DFT results

trigonal TaReSe₃Te [P3m1] by rVV10 -> density 8.772 g/cm³, mean distance to the nearest neighbour 2.626 Å, lattice constant a 3.521 Å, lattice constant c 12.90 Å, mean distance from the Re site to its 6 nearest neighbours 2.644 Å
rock-salt PbS, (001) in-plane biaxial strain of -1% by PBE -> theoretical band gap 0.44 eV; vs measured: unstrained PbS (Fm-3m): band gap = 0.41 eV (bulk)
Sr2MnS3O9 [P-1] by PBE+U -> net magnetic moment 0.33 μB/atom
Ta5MoN6 [P-6m2] by PET-MAD-S 1.6 (machine-learned potential) -> volume 10.6 Å³/atom
orthorhombic BiSbO₄ [Cmmm], uniaxial ε_[001] = +2.4%, ε⊥ = 0 by PBE (remark: without LO-TO splitting) -> highest zone-center phonon frequency 639 cm-1; vs measured: unstrained BiSbO4 (C2/c): highest zone-centre phonon = 783 cm⁻¹ (powder, Raman)
trigonal AgInSn [P3m1] by PBE -> density of states within about 0.2 eV of the Fermi level 0.440 states/eV per atom, mean Fermi velocity 9.667 10⁵ m/s
rhombohedral GaAlO₃ [R3c] by GW (G0W0 from PBE) -> theoretical band gap 6.20 eV; vs measured: GaAlO3 (alloy, R-3c): band gap = 6.45 eV (film, XPS energy-loss onset)
monoclinic Y₃Sc₂GaN₆ [Cm] by r2SCAN -> mean electron effective mass 0.27 m_e
tetragonal LuBa₂Cu₃O₆ [P4/mmm], (001) in-plane biaxial strain of -2.4%, no out-of-plane cell relaxation by PET-MAD-S 1.6 (machine-learned potential) -> energy relative to the unstrained cell 19.00 meV/atom, mean in-plane stress, positive in tension -9.261 GPa
Ag2CoSn [Pm], spins ferromagnetic by r2SCAN+rVV10 -> theoretical band gap 0.00 eV
tetragonal NbZrCN [P4/mmm], uniaxial ε_[100] = -1.5%, ε⊥ = 0 by LDA -> density of states at the Fermi level 0.343 states/eV per atom, mean Fermi velocity 8.006 10⁵ m/s, energy relative to the unstrained cell 4.722 meV/atom, uniaxial stress, positive in tension -8.840 GPa
orthorhombic GeSiO₄ [C222₁], +2% axial strain in the [001] direction by HSE06@PBE -> theoretical smallest direct gap 6.323 eV
TaSbSe5 [Pm] by optB88-vdW -> volume 35.1 Å³/atom
ScSbSTe₂, free-standing 2D crystal by PBE (remark: doubtful) -> electron affinity 4.75 eV
monoclinic CdZn₃Te₄ [Cm], (001) in-plane biaxial strain of -1.5% by PET-OMat-S (machine-learned potential) -> volume 30.7 Å³/atom
monoclinic HfZrSn₂Se₈ [C2], (010) in-plane biaxial strain of -3% by r2SCAN (remark: doubtful) -> hole mass (harmonic mean over directions) 0.703 m_e
NiFI, free-standing 2D crystal by HSE06 -> net magnetic moment 0.67 μB/atom
rhombohedral HfZr₃O₈ [R3̄m] by r2SCAN -> volume 10.9 Å³/atom
trigonal NiCuAl [P3m1] by r2SCAN -> density of states within about 0.2 eV of the Fermi level 0.426 states/eV per atom
hexagonal InAlO₃ [P6₃/mmc], at a pressure of 1.5 GPa by LDA -> volume 10.6 Å³/atom
tetragonal BaIr₂B₂ [I4/mmm] by PBEsol -> resistivity times mean free path, ρλ (along c) 37.06 10⁻¹⁶ Ω m²
TaSnC2 [P63mc], at 5 GPa by r2SCAN -> density of states within about 0.2 eV of the Fermi level 0.294 states/eV per atom
monoclinic Li₃Ni₃TiO₈ [C2/c] by r2SCAN -> net magnetic moment 0.20 μB/atom
PbGeSi2O8 [C2/m] by HSE06@PBE -> theoretical smallest direct gap 3.115 eV
MoCuAl10 [R-3] by r2SCAN -> volume 15.2 Å³/atom
monoclinic NiAg₂Hg [C2/m], (100) in-plane biaxial strain of +1.6%, no out-of-plane cell relaxation by PBE -> density of states within about 0.2 eV of the Fermi level 0.485 states/eV per atom, mean Fermi velocity 6.241 10⁵ m/s, energy relative to the unstrained cell 6.033 meV/atom, mean in-plane stress, positive in tension 3.436 GPa
monoclinic Y₂ScGaN₄ [P2/m], cell parameters taken from Y₂ScInN₄ by PBEsol (remark: without LO-TO splitting) -> highest zone-center phonon frequency 570 cm-1
cubic CsMoO₃ [Pm3̄m] by PBEsol (remark: doubtful) -> density of states within about 0.2 eV of the Fermi level 0.231 states/eV per atom
tetragonal ZrSiTe [P4/nmm], uniaxial ε_[110] = -3%, ε⊥ = 0 by PET-OMAD-S+D3(BJ) (machine-learned potential) -> lowest optical phonon at the zone centre (negative if imaginary) 101.5 cm⁻¹
monoclinic YSc₂N₃ [C2/m], uniaxial ε_[010] = +1.5%, ε⊥ = 0 by PET-OMat-S (machine-learned potential) -> energy relative to the unstrained cell 3.016 meV/atom, uniaxial stress, positive in tension 5.075 GPa
orthorhombic Fe₃CoNi₂ [Pmmm] by PBE -> net magnetic moment 1.77 μB/atom
trigonal InAlAs₂ [P3m1] by r2SCAN -> volume 25.5 Å³/atom